DFT results

Pd [Fm-3m] | PBEsol | free-carrier plasma energy averaged over all directions 7.460 eV | (ρλ)_avg over directions 4.083 10⁻¹⁶ Ω m²; vs measured: plasma energy 5.46 eV (Drude fit by eye to infrared optical constants)